DFT results

[DFT (PBEsol)] Sc3RuAl2 (space group P4/mmm): electronic density of states near the Fermi level (within about 0.4 eV) = 0.400 states/eV per atom
[r2SCAN meta-GGA] wurtzite AlAs (space group P63mc), at 3 GPa: average volume per atom = 22.1 Å³ per atom [measured: AlAs (F-43m) at ambient pressure: volume = 22.67 Å³/atom (diffraction)]
[HSE06 hybrid DFT] Na2CdSTe (space group P3m1), +2.25% shear strain between [1-100] and [0001]: computed VBM–CBM gap = 2.17 eV
[WC] ScMn5 (space group F-43m) (remark: not the ground state): net magnetic moment μ = 2.81 μ_B/atom
[DFT (PBEsol)] ScNbCo4 (space group F-43m): Poisson's ratio (Voigt–Reuss–Hill average) = 0.290, polycrystalline longitudinal sound velocity = 6.590 km/s, transverse acoustic velocity v_T in polycrystalline form = 3.582 km/s, Θ_D (elastic) = 513.2 K
[CHGNet 0.3.0 (machine-learned potential)] B2 RuAl, -1.5% uniaxial strain along [111]: E(ε) − E(0) = 1.168 meV/atom, axial stress under uniaxial loading (tensile positive) = -1.980 GPa
[DFT (PBEsol)] Zn3SiAl (space group P63mc): average volume per atom = 14.8 Å³ per atom
[PET-OMat-S (machine-learned potential)] Zn4SeTe3 (space group Cmmm): lowest ω_opt(Γ) (< 0 if imaginary) = -69.72 cm^-1
[CAM-B3LYP] NaBaSrO6I (space group R3): computed VBM–CBM gap = 7.06 eV
[AM05] LiCd2Ti6C3 (space group Cm): electronic density of states near the Fermi level (within about 0.4 eV) = 0.719 states/eV per atom
[r²SCAN-L] Zr2SiPTe2 (space group P-4m2) (remark: doubtful: it includes the strain energy of another functional's geometry): formation energy per atom = -0.94 eV atom⁻¹
[DFT (PBEsol)] Al5N2As3 (space group I-4m2) (remark: doubtful): average electron effective mass = 0.17 m_e
[DD-PBE0] Zn2GeO4 (space group Cmc21): computed VBM–CBM gap = 3.78 eV [measured: Zn2GeO4 (R-3): band gap = 4.9 eV (300 K)]
[r2SCAN meta-GGA] RbTlInNbTe4 (space group I222): lowest ω_opt(Γ) (< 0 if imaginary) = 20.10 cm^-1, direction-averaged optical dielectric constant = 8.435, directionally averaged long-wavelength refractive index = 2.904
[HSE06 hybrid DFT] Sc3NiCu2 (space group Cmmm): average volume per atom = 16.8 Å³ per atom
[HSE06 hybrid DFT] Sr2AlAsO6 (space group Fm-3m): computed VBM–CBM gap = 3.29 eV
[HSE06 hybrid DFT] MoB (space group I41/amd): electronic density of states near the Fermi level (within about 0.2 eV) = 0.276 states/eV per atom
[DFT (PBEsol)] In7N3Sb4 (space group R3), at 4 GPa: average volume per atom = 23.0 Å³ per atom
[r2SCAN meta-GGA] AgHg2InTe3Se (space group Cm): mass density = 6.783 g/cc, mean NN distance = 2.717 Å, lattice parameter a = 9.136 Å, b lattice parameter = 9.119 Å, c-axis length = 7.815 Å, cell angle beta (conventional cell) = 125.3 deg
[DFT (PBEsol)] Cu2SiS2Te (space group Imm2), at 12 GPa (remark: doubtful): direction-averaged optical dielectric constant = 10.63, directionally averaged long-wavelength refractive index = 3.260
[r2SCAN meta-GGA] ScTiSnN (space group P63mc): average volume per atom = 15.5 Å³ per atom
[DFT-LDA] CsRbNa2Cd2O4 (space group Cm): average electron effective mass = 0.28 m_e
[r2SCAN meta-GGA] Ga4AlP5 (space group R3m): computed VBM–CBM gap = 1.86 eV
[PET-OMat-S (machine-learned potential)] Ta2VC3 (space group P4/nmm) (remark: without LO-TO splitting): top zone-centre optical mode = 718 cm^-1
[DFT (PBEsol)] ordered Cs0.75Rb0.25Br2 (space group Cm) (remark: doubtful): harmonic mean of the directional hole effective masses = 0.722 m_e
[DFT-LDA] L12 Pt3Ag: lowest ω_opt(Γ) (< 0 if imaginary) = 126.6 cm^-1
[HSE12] BeZnGeSiAs4 (space group I-4): computed minimum direct band gap = 2.036 eV
[r2SCAN meta-GGA] ordered BeS0.5Te0.5 (space group I-42d), +1.2% biaxial strain in the (001) plane: average volume per atom = 18.5 Å³ per atom
[r2SCAN meta-GGA] Sc2InGaN4 (space group R-3m): mass density = 6.092 g/cc, mean NN distance = 2.227 Å, lattice parameter a = 3.194 Å, c-axis length = 30.59 Å, mean distance between the gallium site and the 6 closest atoms = 2.188 Å
[HSE06 hybrid DFT] BaAuIn (space group P-6m2): K_0 = 38 GPa
[HSE06 hybrid DFT] ordered Mg0.4Zn0.6O (space group I4/mmm): computed VBM–CBM gap = 3.43 eV [measured: Mg0.4Zn0.6O (alloy, wurtzite, P63mc): optical gap = 4.35 eV (film, 298 K, direct-gap plot, excitonic edge, barrier layer, optical transmittance)]
[DFT (PBEsol)] MgC2 (space group P42/mnm): average volume per atom = 12.6 Å³ per atom